First-principles data

GGA-PBE run on Ni₃CuIn₂ (P6̄m2, no. 187) finished: density of states within about 0.2 eV of the Fermi level = 0.490 states/eV per atom
GGA-PBEsol run on Ti2AlN (P63/mmc), -1.2% biaxial strain in the (0001) plane finished: resistivity from phonons at 300 K (in the basal plane) = 15.48 μΩ cm, resistivity from phonons at 300 K (along c) = 21.37 μΩ cm, electron-phonon coupling constant λ = 0.238, electrons' mean free path at 300 K = 9.274 nm [experiment: unstrained Ti2AlN (MAX phase, P63/mmc): resistivity 35.002 μΩ cm (polycrystal, conductivity of a pellet)]
GGA-PBEsol run on GaAlP2 (P-4m2), +1.2% biaxial strain in the (110) plane finished: volume = 20.5 Å³/atom
GGA-PBE run on wurtzite zinc oxide (P6₃mc, no. 186) finished: volume = 12.3 Å³/atom [experiment: volume 11.90 Å³/atom (293 K, diffraction)]